Computed values

Compound	Symmetry	System	Theory	Remark	Volume [Å³ per atom]	experimental value
Fr₂AsCl₅	I4mm, no. 107	-	TPSS	-	39.5	-
Sr2Ag2Al	Immm	-	DFT-PBEsol	-	26.2	-
TiSTe	P3̄m1, no. 164	-	rVV10	-	23.3	-
Fe₅Ga	Cmmm, no. 65	-	DFT-HSE06	doubtful	12.7	-
delafossite silver indium oxide	-	-	rMS-RPBEl	-	15.2	volume 14.63 Å³/atom (diffraction)
NbPd₂	Fmmm, no. 69	-	DFT-HSE06	-	15.8	-
Ca₂CdSe₃	Immm, no. 71	-	DFT-PBEsol	-	25.9	-
rubidium tellurite	P321, no. 150	-	r²SCAN-L	-	22.7	Rb2TeO3 (C2/m): volume 22.73 Å³/atom (diffraction)
Mg4SeTe3	R3m	-	DFT-r2SCAN	-	31.8	-
LuMoO₄Cl	P1̄, no. 2	-	DFT-r2SCAN	-	16.7	-
Ga₂SiS	I4̄2d, no. 122	-	DFT-r2SCAN	-	21.5	-
Ta₃N	P6̄m2, no. 187	-	DFT-r2SCAN	-	14.7	-
TaNiCo2Cu2	Imm2	-	DFT-r2SCAN	-	12.0	-
W₂MoAl	Ama2, no. 40	-	optPBE-vdW	-	15.6	-
YTeO	Cmce, no. 64	-	SG4	-	20.1	-
Si₂CGe	P3m1, no. 156	(0001) in-plane biaxial strain of +0.8%	DFT-r2SCAN	-	15.4	-